At the PBEsol+DMFT level, Ti9Cd3CN2 (space group P-3m1) shows a computed band gap of 0.00 eV.
According to r²SCAN, Pb4Si7C (space group P3m1, #156) has a computed band gap of 0.00 eV.
At the r2SCAN+D3(BJ) level, C2H18CdN2O12S2 (space group P-1) (remark: doubtful) shows a reciprocal of the direction-averaged inverse hole effective mass of 3.841 m_e.
According to LDA, InGa2AlSb4 (space group I-4) has a heat of formation of -0.13 eV per atom.
According to r²SCAN, MoNbS4 (space group Amm2, #38) (remark: doubtful: it includes the strain energy of another functional's geometry) has an energy relative to the ordered Pmmn structure of 7.403 meV atom⁻¹.
At the r²SCAN level, ZrNb2Ti3Ge2Si (space group Amm2) shows an a-axis length of 3.659 angstrom, a b of 11.98 angstrom, a length of lattice vector c of 6.878 angstrom, a crystallographic density D_x of 6.542 g/cm^3 and a mean nearest-neighbour (NN) spacing of 2.616 angstrom.
At the HSE06 level, Ba3ZnP2O (space group P4/mmm, #123) (external pressure of 1.5 GPa) shows a volume per atom of 30.2 Å³ per atom.
According to MS0, Nb3MoRu2 (space group P4/mmm) (+0.75% uniaxial strain along [001]) has a reflectance (589 nm) of 63.37 %, a refractive index at a wavelength of 589 nm of 4.401, a k at 589 nm of 4.345, a refractive index at a wavelength of 193 nm of 0.972 and a k at 193 nm of 3.146.
At the r²SCAN level, ordered Al0.5Ga0.5N (space group P3m1, #156) shows a reciprocal of the direction-averaged inverse hole effective mass of 0.642 m_e.
According to optB88-vdW, IrIn4 (space group Im-3m, #229) has a heat of formation of 0.07 eV per atom.
At the TPSS level, TaMoNiAl (space group F-43m, #216) shows a density of states within about 0.2 eV of the Fermi energy of 0.465 states/eV per atom and an avg. Fermi velocity v_F of 2.293 10⁵ m/s.
At the evGW0@PBEsol level, IF5 (space group Cmc21, #36) (external pressure of 3 GPa) shows a computed direct band gap of 8.464 eV.
According to LAK, LaIrSbO6 (space group P312) has a net spin moment of 0.11 Bohr magnetons per atom.
At the WC level, Mg5SnS4Te2 (space group P3m1) shows a volume per atom of 27.5 Å³ per atom.
At the r²SCAN level, CuNCO (space group Cm, #8) (+3.6% [010] uniaxial strain, lateral dimensions fixed) (remark: doubtful) shows a reciprocal of the direction-averaged inverse hole effective mass of 3.489 m_e.
At the r2SCAN+D3(BJ) level, XeC2O4F2 (space group C2/m, #12) shows a volume per atom of 17.2 Å³ per atom.
At the TASK level, eriochalcite (H4CuO2Cl2) (external pressure of 7.5 GPa) (remark: doubtful) shows an electron effective mass of 1.97 m_e.
According to r2SCAN+rVV10, Ge4SiC3 (space group P-6m2, #187) has a volume per atom of 18.3 Å³ per atom.
In the lab, unstrained Nb3Ge (Pm-3n) shows a volume of 17.25 Å³/atom (diffraction). At the PET-MAD-S 1.6 (machine-learned potential) level, A15 Nb3Ge (biaxial ε_∥ = -0.5%, (111) plane) shows a volume per atom of 17.1 Å³ per atom.
At the r²SCAN level, FeNbF6 (space group Fm-3m, #225) (external pressure of 4.5 GPa) shows a largest local spin magnetic moment μ_spin of 3.684 μ_B.
At the HSE06+D3 level, C8H2F4O4 (space group C2/m, #12) (external pressure of 4.5 GPa) shows a computed direct band gap of 5.306 eV and a reciprocal of the direction-averaged inverse hole effective mass of 3.956 m_e.
According to HSE06+D3(BJ), C18H14O2Se2 (space group P-1, #2) (+1.5% (010) biaxial strain, out-of-plane dimension fixed) has a computed direct band gap of 1.550 eV.
According to PBEsol, Cs3K2AuSb2 (space group R-3m, #166) has a volume per atom of 39.8 Å³ per atom.
At the HSE06 level, Sc2HfN3 (space group P-3m1, #164) (remark: doubtful: it includes the strain energy of another functional's geometry) shows a heat of formation of -2.11 eV per atom.
According to HSE03, LaZnAl2Si (space group I4mm, #107) has a computed band gap of 0.00 eV.
At the HSE06 level, Pb4Zr3O10 (space group I4/mmm, #139) (lattice parameters set to Ba4Zr3O10 values) shows a computed band gap of 3.11 eV.
According to HSE06, Pb2MgZnS4 (space group Pm, #6) has an electron effective mass of 0.60 m_e.
At the G0W0+BSE level, CS2 (space group Pbcn, #60) shows an electron–hole binding energy of the lowest direct excitonic state of 2.852 eV and a BSE refractive index at 589 nm of 1.764.
According to AM05, LiCa2AgCl6 (space group R3, #146) (+2% (0001) biaxial strain, out-of-plane dimension fixed) has an electron effective mass of 0.53 m_e.
According to rSCAN, MnPdSeS3 (space group Cm, #8) (+1.6% [010] uniaxial strain, lateral dimensions fixed) has a largest local spin magnetic moment μ_spin of 3.222 μ_B.
At the PET-OMat-S (machine-learned potential) level, La2AlSi (space group Amm2, #38) (biaxial ε_∥ = -4.5%, (010) plane) shows a volume per atom of 25.9 Å³ per atom.
According to r2SCAN0, AsS (space group C2/c, #15) (external pressure of 3 GPa) has a computed direct band gap of 2.700 eV.